Simulation summary

[PBE] intermetallic Y₂Zr₃Al₃ (Amm2): a = 5.007 Å, cell parameter along the b axis = 6.511 Å, cell length c = 11.07 Å, calculated density = 4.900 g/cc, ⟨dNN⟩ = 2.959 Å, min. Al–1NN distance = 2.837 Å
[PBE] Ge₄SSe₂Te (Cm): CBM effective mass = 0.23 m0
[GLLB-SC] 3R-RhCuO₂: orientationally averaged effective hole mass (harmonic average) = 2.248 m0
[r²SCAN] lead(II) zirconate (Amm2), -1.6% isotropic strain within the (001) plane: average volume per atom = 14 Å³/atom [lab value: unstrained PbZrO3 (Amm2): volume 14.36 Å³/atom (diffraction)]
[HSE06@PBE] cubic barium zirconium oxide, +1% isotropic strain within the (111) plane: calculated band gap Eg = 4.8 eV [lab value: unstrained BaZrO3 (cubic perovskite, Pm-3m): band gap 5.33 eV]
[PBE+D3] LuInGa2O6 (P-3m1), -1% biaxial strain in the (0001) plane: average volume per atom = 12 Å³/atom
[PBE+U] RbPdFeF₅ (rubidium palladium iron fluoride) (Imma): formation energy per atom = -2.4 eV atom⁻¹
[PBE] intermetallic NbTi (Pm3̄m): calculated density = 6.697 g/cc, ⟨dNN⟩ = 2.830 Å, a = 3.268 Å, mean distance d_avg of the 8 nearest atoms from the Ti site = 2.830 Å
[rSCAN] In₂PAs (R3m): average volume per atom = 27 Å³/atom
[rev-vdW-DF2] MnZrO2Br2 (Pmm2): CBM effective mass = 1.93 m0
[GW (G0W0@PBE)] SnSiO₄ (F4̄3m): calculated min. direct gap = 6.157 eV
[PBEsol] Ge2CO6 (C222): CBM effective mass = 0.48 m0
[PBE] trilithium bismuthide (P6₃/mmc): a = 4.789 Å, cell length c = 8.510 Å, calculated density = 4.515 g/cc, ⟨dNN⟩ = 2.764 Å, min. Li–1NN distance = 2.763 Å, longest Li–neighbour distance in the first coordination sphere = 3.142 Å [lab value: Li3Bi (cubic, Fm-3m): density 4.98 g/cm³]
[MACE-MPA-0 (machine-learned potential)] Lu₄Y₂O₉ (lutetium yttrium oxide) (R3): compression modulus = 159 GPa
[PBE+U] Ba₂CaCr₂O₇ (barium calcium chromium oxide) (Cmcm): magnetization M = 0.3 μB/atom
[PBEsol] HfTiN2 (Pmmn), -2% biaxial strain in the (001) plane: density of electronic states g(E) within roughly 0.2 eV on either side of the Fermi level = 0.356 states/eV per atom